| crystal | symmetry | case | theory | mean atomic volume [Å^3/atom] | expt. |
|---|---|---|---|---|---|
| YSc2InN4 | I4/mmm | - | PET-MAD-S 1.6+D3(BJ) (machine-learned potential) | 12.4 | - |
| Y3AlN4 | Pm | - | r²SCAN | 15.7 | - |
| W | - | - | optB88-vdW | 16.1 | volume 15.85 Å³/atom (diffraction) |
| Ti | Fm-3m | +1.5% biaxial strain in the (110) plane | optB88-vdW | 17.4 | unstrained Ti (P63/mmc): volume 17.66 Å³/atom (diffraction) |
| CrNiCl3Br3 | R3 | - | rev-vdW-DF2 | 23.2 | - |
| 2H-AlP | - | at 4 GPa | PET-OMAD-S (machine-learned potential) | 19.6 | - |
| ordered Ge0.875Sn0.125 | P3m1 | - | GFN1-xTB (tight binding) | 25.2 | - |
| Mg2MnOsO6 | P21/c | - | PBE+U | 10.6 | - |